DFT-PBEsol gives NdFeO3 (space group Pm-3m) (at 5 GPa) (remark: not the ground state) a calculated E_gap of 0.0 eV. Measurements on NdFeO3 (orthorhombic, Pnma) at ambient pressure find an optical gap of 2.06 eV.
DFT-PBE gives zinc-blende CdS (space group F-43m) a volume per atom of 26 A^3/atom. Measurements on it find a volume of 24.81 Å³/atom (diffraction).
SevenNet-0 (machine-learned potential) predicts that In3Al5N8 (space group Pm) has a volume per atom of 13 A^3/atom.
DFT-PBEsol gives rhombohedral I2NaO8Rb (space group R-3m) (remark: doubtful) an average distance from each atom to its closest neighbor of 1.938 Å and a unit-cell parameter c of 20.43 Å.
PBE+D3(BJ) predicts that hexagonal ReSSe (space group P-6m2) has a B0 of 38 GPa.
DFT-PBEsol predicts that trigonal MgO4Zn3 (space group P3m1) (-3.6% biaxial (0001) strain at constant perpendicular cell length) (remark: doubtful: the differences between the cells may be largely numerical noise or rounding) has an average electron effective mass of 0.21 m₀.
DFT (LDA) gives Si2N2O (space group Cmc21) (-1% uniaxial strain along [100]) a lowest Γ-point phonon frequency excluding acoustic modes (imaginary reported as negative) of 174.1 cm^-1.
SevenNet-l3i5 (machine-learned potential) predicts that ScTaIn2As2 (space group F222) (+2.25% biaxial strain in the (001) plane) has a volume per atom of 20 A^3/atom.
MACE-MPA-0 (machine-learned potential) gives monoclinic Al4InN6Y (space group Cm) a volume per atom of 13 A^3/atom.
DFT-PBEsol gives CaFeO6Si2 hedenbergite (spin-polarized, FM) a unit-cell parameter a of 9.935 Å, a b-axis lattice constant of 8.835 Å, a unit-cell parameter c of 5.179 Å, a mass density of 3.733 g cm⁻³, an average distance from each atom to its closest neighbor of 1.738 Å and a β (conventional cell) of 103.8 deg. In the lab, CaFeO6Si2 (C2/c) shows a = 9.851, b = 9.021, c = 5.252 Å (powder XRD, on the paper's own axes). In the lab, CaFeO6Si2 (hedenbergite (monoclinic pyroxene), C2/c) shows a density of 3.55 g/cm³.
DFT (LDA) predicts that CuCl2 (space group Pnnm) (-2% biaxial strain in the (010) plane) (remark: doubtful) has a volume per atom of 19 A^3/atom. Experiment gives unstrained CuCl2 (C2/m) a volume of 21.92 Å³/atom (diffraction).
PET-OMat-S (machine-learned potential) gives orthorhombic Co6FePt (space group Cmcm) a heat of formation of 0.0 eV atom⁻¹.
DFT-r2SCAN predicts that half-Heusler IrMnSb has a net magnetization of 1.1 Bohr magnetons per atom. Experiment gives it a saturation moment per atom of 1.27 μB (C1_b half-Heusler).
PBEsol+D3(BJ) predicts that wurtzite MgSe (space group P63mc) (+3% biaxial strain in the (11-20) plane) has a calculated E_gap of 2.4 eV. Measurements on unstrained MgSe (zinc blende, F-43m) find a band gap of 4.05 eV (300 K).
DFT-PBEsol gives orthorhombic NbSi4TiV2 (space group Pmmm) (ε_biax = -1% in the (010) plane) a density of states within about 0.2 eV of the Fermi energy of 0.630 states/eV per atom and an average in-plane stress (σxx + σyy)/2 (tensile > 0) of -3.506 GPa.
r²SCAN+D3(BJ) gives rhombohedral Al2LaO6Y (space group R32) (under uniaxial strain of +3.6% in the [11-20] direction) an orientationally averaged refractive index in the long-wavelength limit of 2.037.